First-principles data

1. InGa₂AlO₆ in R3, No. 146, -0.5% [1-100] uniaxial strain: r2SCAN volume 10.1 Å³/atom
2. WSnS₄ in Imma, No. 74, (001) in-plane biaxial strain of -3%: PBEsol density of states within about 0.4 eV of the Fermi level 0.399 states/eV per atom, energy relative to the unstrained cell 10.96 meV/atom, mean in-plane stress, positive in tension -2.606 GPa
3. TaWMo₂P₄ in Amm2, No. 38: PET-OMat-S (machine-learned potential) bulk modulus 208 GPa
4. PtRh2Ni3Al6 in Pmm2: PBEsol volume 12.7 Å³/atom
5. Cu₂PbSnS₅ in P3m1, No. 156: MACE-MPA-0 (machine-learned potential) (remark: doubtful: it includes the strain energy of another functional's geometry) formation energy -0.15 eV/atom
6. brucite MgH₂O₂: LDA volume 7.4 Å³/atom; vs lab value: volume 8.15 Å³/atom (diffraction)
7. IrO2 in P42/mnm, -1% biaxial strain in the (110) plane: r2SCAN lattice constant a 4.497 Å, lattice constant c 3.146 Å, density 11.70 g/cm³, mean distance to the nearest neighbour 1.959 Å, shortest distance from Ir to its first shell of neighbours 1.945 Å, longest distance from Ir to its first shell of neighbours 1.998 Å; vs lab value: unstrained IrO2 (P42/mnm): density 11.7 g/cm³; unstrained IrO2 (rutile, P42/mnm): a = 4.49, c = 3.14 Å
8. GaB₄N₃Sb₂ in R3m, No. 160: PET-MAD-S 1.6 (machine-learned potential) formation energy 0.36 eV/atom
9. HfZr₂TiO₈ in Amm2, No. 38: LAK (remark: doubtful) hole mass (harmonic mean over directions) 1.730 m_e
10. TaWMoN₃ in P3m1, No. 156, biaxially strained by +2% in the (0001) plane, cell otherwise fixed: PBE mean distance to the nearest neighbour 2.219 Å, shortest distance from Mo to its first shell of neighbours 2.252 Å, longest distance from Mo to its first shell of neighbours 2.258 Å
11. Sn₃GeO₄ in Cm, No. 8, +2% [001] uniaxial strain, lateral dimensions fixed: rev-vdW-DF2 theoretical smallest direct gap 1.656 eV
12. Cd6SSe5 in Cm: LDA volume 27.0 Å³/atom
13. CuPt-ordered InGaAs2 in R3m, +2.4% biaxial strain in the (0001) plane: PBE energy relative to the unstrained cell 10.23 meV/atom, mean in-plane stress, positive in tension 2.464 GPa
14. YSc₂N₃ in P4/mmm, No. 123: BLYP formation energy -2.08 eV/atom
15. MnP-type NiSi in Pnma, No. 62, +1% [010] uniaxial strain, lateral dimensions fixed: PBE density of states within about 0.2 eV of the Fermi level 0.257 states/eV per atom, energy relative to the unstrained cell 0.779 meV/atom, uniaxial stress, positive in tension 2.186 GPa
16. LuTaO4 in I-4m2: HSE06@PBE theoretical band gap 4.50 eV